Simulation summary

According to LDA, NiAs-type AlAs [No. 194] has an atomic volume of 17.6 Å^3/atom. In the lab, AlAs (F-43m) shows a volume of 22.67 Å³/atom (diffraction).

At the PET-OMat-S (machine-learned potential) level, RbSr₂TaO₅ [No. 71] shows an atomic volume of 16.5 Å^3/atom.

According to mBEEF, Ga₃NPSb [No. 156] has an atomic volume of 19.9 Å^3/atom.

According to r2SCAN, CdSiN₂ [No. 122] has an atomic volume of 11.8 Å^3/atom.

At the HISS level, MoCoPt₂ [No. 63] (remark: doubtful) shows an atomic volume of 14.5 Å^3/atom.

According to LDA, NbTiMo2 [F-43m] has an atomic volume of 15.5 Å^3/atom.

According to MS1, CoPt₃O₆ [No. 65] (8 GPa) (remark: not the ground state) has an atomic volume of 10.8 Å^3/atom.

At the r2SCAN level, Li₂CuBi [No. 63] shows an atomic volume of 19.9 Å^3/atom.

At the SevenNet-0 (machine-learned potential) level, Ag₃NbS₂TeSe [No. 8] (ε_biax = +2% in the (001) plane) shows an atomic volume of 30.7 Å^3/atom.

At the r2SCAN+SOC level, In₂AlSb₃ [No. 156] shows an atomic volume of 33.2 Å^3/atom.

According to r2SCAN, BaRu2Sb2 [I4/mmm] has an atomic volume of 24.7 Å^3/atom.

At the OFR2 level, WMoSn [No. 139] (4.5 GPa) shows an atomic volume of 18.0 Å^3/atom.

According to PBEsol, ordered MnS₀.₇₅Te₀.₂₅ [No. 8] (remark: not the ground state) has an atomic volume of 22.9 Å^3/atom.

According to r2SCAN, Ca3Mn2O5 [Immm] has an atomic volume of 12.4 Å^3/atom.

At the SevenNet-0 (machine-learned potential) level, Y₂AsTe [No. 160] shows an atomic volume of 27.4 Å^3/atom.

According to PBEsol, ordered Mg₀.₂Hg₀.₆Zn₀.₂Te [No. 160] (uniaxial [11-20] strain of +1.2%) has an atomic volume of 33.1 Å^3/atom.